DFT results

Q: What does MEAM (force field) give for Mn3Co (Pmmn)?
A: The average volume per atom is 11.9 Å3/atom.

Q: What does r2SCAN meta-GGA give for tetragonal SnHf2 (I4/mcm, No. 140)?
A: The optical reflectivity at a wavelength of 589 nm is 45.82 %, the refractive index at a wavelength of 589 nm is 3.540, the refractive index at a wavelength of 193 nm is 2.398 and the extinction coefficient at 193 nm is 2.804.

Q: What does SevenNet-l3i5 (machine-learned potential) give for B2 PdSc?
A: The ΔEf is -0.90 eV atom⁻¹.
Experiment gives it a formation enthalpy of -179 kJ/mol.

Q: What does MS0 give for Zr2Cu2SiGeP2 (P-4m2) (1 + 1 superlattice)?
A: The density of states within about 0.4 eV of the Fermi energy is 0.164 states/eV per atom.

Q: What does DFT (PBEsol) give for tetragonal PtNiYbAs2 (P4/mmm, No. 123) ((2,2) superlattice)?
A: The ΔEf is -0.67 eV atom⁻¹.

Q: What does r2SCAN meta-GGA give for monoclinic SnCdCuAgSe2S2 (C2, No. 5) ((1,1) superlattice)?
A: The 50th-percentile optical transition energy is 3.239 eV.

Q: What does PET-OMat-S (machine-learned potential) give for trigonal SnInMnMo3C2 (P3m1, No. 156) ((1,1) superlattice)?
A: The c44 is 57.52 GPa, the maximum zone-centre phonon frequency ω_max of the modelled cell is 579.2 cm-1, the ν (Hill average) is 0.292, the longitudinal wave velocity of the polycrystalline aggregate is 4.906 km/s, the polycrystalline transverse sound velocity is 2.659 km/s and the elastic Debye temperature θD is 364.5 K.

Task: estimate the AM05 result for hexagonal AgYSi (P63/mmc, No. 194).
Answer: density of states within about 0.4 eV of the Fermi energy 0.408 states/eV per atom